Computed values

Crystal	Space group	System	experiment	Functional	Remark	Mean atomic volume [Å^3/atom]
IrPtRu3Si5	P4mm, #99	-	-	DFT-PBE	-	13
Pt6GeSi2	P31m, #157	-	-	MS2	doubtful	15
Ga2MnTa	Cmmm, #65	-	-	DFT-PBEsol	-	15
HfPbSi2O8	Pmmm	at 7.5 GPa	-	PET-OMAD-S (machine-learned potential)	-	10
beta-gallium nitride	-	biaxially strained by +1.5% in the (001) plane	unstrained GaN (P63mc): volume 11.52 Å³/atom (diffraction)	MACE-MPA-0 (machine-learned potential)	-	12
Pt2InP	Pmn21	-	-	DFT-PBEsol	-	17
Fe5Mn2	R-3m, #166	+4.5% [0001] uniaxial strain	-	MEAM (force field)	-	12
TlSe	P63/mmc	+0.5% biaxial strain in the (0001) plane	unstrained TlSe (I4/mcm): volume 28.02 Å³/atom (diffraction)	DFT-PBE	-	34
NbS2 (niobium disulfide)	P6_3/mmc, #194	pressure: 8 GPa	-	PBE+D3(BJ)	-	17
wolframite-type scandium tantalate	-	-	-	SevenNet-l3i5 (machine-learned potential)	-	12
RuAgO3	Fd-3m	+1% uniaxial strain along [111]	-	PET-OMAD-S (machine-learned potential)	-	12
α-lithium aluminate	-	biaxially strained by +0.75% in the (0001) plane	unstrained LiAlO2 (P41212): volume 10.52 Å³/atom (diffraction)	DFT-PBEsol	-	8
ZnMgSe2	R3m, #160	-	-	PET-OMat-S (machine-learned potential)	-	25
Ti4CN	I-4m2, #119	biaxially strained by -1% in the (001) plane	-	GFN1-xTB (tight binding)	-	12
BaSrOSe	P4/mmm	-	-	DFT-PBE	-	28
SbSI	Pnma	+1% biaxial strain in the (001) plane	unstrained SbSI (Pnma): volume 29.73 Å³/atom (diffraction)	MACE-MPA-0+D3(BJ) (machine-learned potential)	-	30
Fe6NdSi6	P6/mmm, #191	-	-	DFT-PBE	-	13
Al2Co	P-3m1, #164	-	-	SevenNet-0 (machine-learned potential)	-	14
Ge5STe4	Cm, #8	biaxially strained by +2.4% in the (001) plane	-	DFT-PBEsol	-	25
CuGe	P6/mmm	-	-	PET-OMat-S (machine-learned potential)	-	16
Li2N3	C2/m, #12	-	-	DFT (LDA)	-	9
InGa2Sb2As	Imm2	-	-	DFT-PBEsol	doubtful	28
GaSb (gallium antimonide)	P6_3/mmc, #194	-	-	PET-OMAD-S (machine-learned potential)	-	23
Ta2ScLuO8	P2, #3	-3% [001] uniaxial strain	-	DFT-PBEsol	-	12
NaAuH2O2	Pm	-	-	DFT-PBEsol	-	11
Te2SO9	Cmmm, #65	pressure: 8 GPa	-	DFT-PBE	-	13
perovskite MoNaO3	-	-	-	PW91	-	12
InGaN2	Cm	-0.8% uniaxial strain along [100]	-	PET-OMat-S (machine-learned potential)	-	14
BiNiO3	R3c	+1.6% biaxial strain in the (0001) plane	-	DFT-PBE	-	12
VTaS5	C2/m, #12	-	-	PET-MAD-S 1.6 (machine-learned potential)	-	28
Ge3Sn	P3m1, #156	-	-	PET-MAD-S 1.6 (machine-learned potential)	-	26
ScLaSi2O7	C2, #5	biaxially strained by +0.8% in the (010) plane	-	PET-MAD-S 1.6+D3(BJ) (machine-learned potential)	-	13